Compound  Space group  System  experiment  Method  Volume [Å³ per atom]
Cs2YAgF6  Fm-3m  ε_biax = +4.5% in the (110) plane  -  WC  20.0
beta-NiMn  -  at a pressure of 4 GPa  NiMn (Pm-3m) at ambient pressure: volume = 13.23 Å³/atom (diffraction)  PBE  12.1
delafossite CuAlO2  R-3m  -  volume = 10.04 Å³/atom (diffraction)  PBE+U  10.4
hexagonal InN  -  -  volume = 15.39 Å³/atom (diffraction)  PBE  16.0
cubic InP  F-43m  uniaxially strained by +1.5% along [110]  unstrained InP (F-43m): volume = 25.41 Å³/atom (diffraction)  PET-MAD-S 1.6 (machine-learned potential)  25.9
Ge2BiGaTe5  P3m1  ordered P3m1 structure with 10% unlike-atom pairs  -  rev-vdW-DF2  29.1
NaSr2SiI  P4mm  -  -  PBEsol+D3(BJ)  39.2
CaMnSnO4  Imma  uniaxially strained by +1% along [100]  -  PBE  14.1
cubic perovskite CsGeBr3  -  -  -  PBEsol  32.6
cubic GaN  -  -  GaN (P63mc): volume = 11.52 Å³/atom (diffraction)  WC  11.5
TlSe-type TlS  -  -  volume = 25.76 Å³/atom (diffraction)  PET-OMAD-S (machine-learned potential)  25.2
NaCl-type InTe  -  -  volume = 29.22 Å³/atom (diffraction)  LAK  32.6